Computed values

Cl-site O (O_Cl) in vacancy-ordered double perovskite Cs₂WCl₆ (1 in every 24 substituted) was studied in DFT-PBEsol, where its cell length a equals 10.14 Å, its average distance from the dopant site to its nearest neighbor equals 1.724 Å and its relative change in mean atomic volume equals 0.034 %. In-site Zn (Zn_In) in InBi (P4/nmm) (1 in every 16 substituted) was studied in DFT-PBE, where its cell length a equals 4.935 Å, its length of lattice vector c equals 5.072 Å, its mean dopant–neighbour distance over the 8 closest atoms equals 3.243 Å and its relative change in mean atomic volume equals -1.030 %. Si-site As (As_Si) in Pd₆GeSi₂ (P31m) (1 in every 6 substituted) was studied in DFT-PBEsol, where its cell length a equals 6.572 Å, its length of lattice vector c equals 3.450 Å, its mean dopant–neighbour distance over the 9 closest atoms equals 2.646 Å and its relative change in mean atomic volume equals 0.881 %. Ga substituting for Si (10-fold site) in CoNiSi4 (R-3m) (1 in 16) was studied in DFT (LDA), where its cell length a equals 3.763 Å, its length of lattice vector c equals 18.44 Å, its mean dopant–neighbour distance over the 10 closest atoms equals 2.527 Å and its relative change in mean atomic volume equals 0.874 %. Ta-site Ti (Ti_Ta) in WC-type TaC (1 in every 18 substituted) was studied in DFT (LDA), where its cell length a equals 3.002 Å, its length of lattice vector c equals 2.834 Å, its mean dopant–neighbour distance over the 6 closest atoms equals 2.239 Å and its relative change in mean atomic volume equals -0.349 %. W3Mo2 (Fmmm) was studied in DFT-PBEsol, where its cell length a equals 3.144 Å, its lattice constant b equals 4.450 Å, its length of lattice vector c equals 22.25 Å, its volumetric mass density equals 15.86 g/cc, its mean distance to the closest neighbouring atom equals 2.718 Å and its minimum distance between any two atoms equals 2.712 Å. Within DFT-PBE, Ga-site Sn (Sn_Ga) (site 2 of 3) in Ga₃Nb₃N₈ (Pm) (1 in every 6 substituted) is found to have a cell length a of 8.221 Å, a lattice constant b of 3.352 Å, a length of lattice vector c of 8.279 Å, a mean dopant–neighbour distance over the 4 closest atoms of 2.086 Å and a relative change in mean atomic volume of 1.713 %. Pb substituting for Ga (site 3 of 4) in Ga2AlP3 (P3m1) (1 in 12) was studied in DFT-PBEsol, where its cell length a equals 3.884 Å, its length of lattice vector c equals 19.04 Å, its mean dopant–neighbour distance over the 4 closest atoms equals 2.651 Å and its relative change in mean atomic volume equals 2.411 %. Co substituting for Ga (site 2 of 2) in defect chalcopyrite ZnGa2S4 (I-4) (1 in 10) was studied in DFT-PBEsol, where its cell length a equals 5.260 Å and its relative change in mean atomic volume equals -0.650 %. vacancy-ordered double perovskite Rb₂SnCl₆ was studied in DFT (r2SCAN), where its cell length a equals 10.16 Å, its volumetric mass density equals 3.186 g/cc, its mean distance to the closest neighbouring atom equals 2.702 Å and its minimum distance between any two atoms equals 2.447 Å. In the lab, it shows a = 10.02 Å (single crystal, 105 K, single-crystal X-ray diffraction). Within PBE+D3(BJ), 2H-MoS₂ ((0001) biaxial strain, ε_∥ = +0.75%) is found to have a cell length a of 3.173 Å and a length of lattice vector c of 12.04 Å. Experimentally, unstrained MoS2 (hexagonal MoS2 type, P63/mmc) has a = 3.16, c = 12.295 Å. Within DFT-PBEsol, B3 AlP is found to have a cell length a of 5.471 Å, a volumetric mass density of 2.351 g/cc, a mean distance to the closest neighbouring atom of 2.369 Å and a mean P–neighbor distance (4 nearest neighbors) of 2.369 Å. Measurements on it find a = 5.451 Å (sphalerite, 298 K) and a density of 2.38 g/cm³ (298 K). C-site O (O_C) in WC (Immm) ((110)-oriented, in-plane biaxial strain of -1.5%, 1 of 16 sites doped) was studied in DFT-PBEsol, where its cell length a equals 3.026 Å, its lattice constant b equals 3.155 Å, its length of lattice vector c equals 4.280 Å, its mean dopant–neighbour distance over the 6 closest atoms equals 2.367 Å and its relative change in mean atomic volume equals 1.305 %. As-site Sn (Sn_As) in CuAsN₂ (I4̄2d) (1 in every 8 substituted) was studied in DFT (LDA), where its cell length a equals 4.531 Å, its length of lattice vector c equals 8.612 Å, its mean dopant–neighbour distance over the 4 closest atoms equals 2.035 Å and its relative change in mean atomic volume equals 2.178 %. Within DFT (LDA), GaN (Cmc2₁) ((112̄0) biaxial strain, ε_∥ = +1.2%) is found to have a cell length a of 3.132 Å, a lattice constant b of 5.531 Å and a length of lattice vector c of 5.206 Å. Within DFT-PBEsol, RuCuAl₄ (I422) is found to have a cell length a of 5.943 Å and a length of lattice vector c of 5.117 Å.